First-principles data

Compound	Space group	Theory	Volume per atom [Å³/atom]	experiment
LaC₂ (lanthanum dicarbide)	Pa3̄, cubic	PBE	18	LaC2 (I4/mmm): volume 16.95 Å³/atom (diffraction)